First-principles data

* Fe6Mn (C2/m), (001) surface, slab thickness = 7.2 Å: MEAM (force field) surface energy σ 2.4 J m⁻²
* Ge2Bi2S5 (Cm): PET-OMat-S (machine-learned potential) average volume per atom 26 A^3/atom
* BaSeS3 (P21/m): PBEsol closest atom–atom distance 2.204 angstrom
* GaIn2As3 (Imm2): LDA calculated energy separation between the highest filled and lowest empty states 0.063 eV
* GaInNAs (P3m1), (11-20) surface, slab thickness = 5.4 Å: PBEsol valence band maximum below the vacuum level 4.8 eV
* HfSiO4 (I-4m2): r2SCAN average volume per atom 11 A^3/atom; vs experiment: HfSiO4 (I41/amd): volume 10.73 Å³/atom (diffraction)
* Mo3Nb2 (C2/m), (100) surface, slab thickness = 13.0 Å: PBEsol surface energy σ 3.2 J m⁻²
* Ti5AlI2 (I4/mmm), sheet, 1 layer: PBE+D3(BJ) cleavage energy Ecl 0.4 J m⁻²
* ZrTiSi2 (Pmn21), (100) surface, 7.5 Å film: PBE DOS within ~0.2 eV of EF 0.582 states/eV per atom
* SnTiZrPb3O9 (Pm): LDA (remark: doubtful: it includes the strain energy of another functional's geometry) formation energy per atom -2.4 eV/atom
* NbTaN2 (Cmc2_1): vdW-DF-cx calculated energy separation between the highest filled and lowest empty states 0.000 eV
* Ga3AlTe2SeS, atomically thin sheet: revPBE+D3 (remark: doubtful: it includes the strain energy of another functional's geometry) mixing enthalpy ΔH_mix with respect to Al4Te2SeS and Ga4Te2SeS in the same 2D structure -22.83 meV atom⁻¹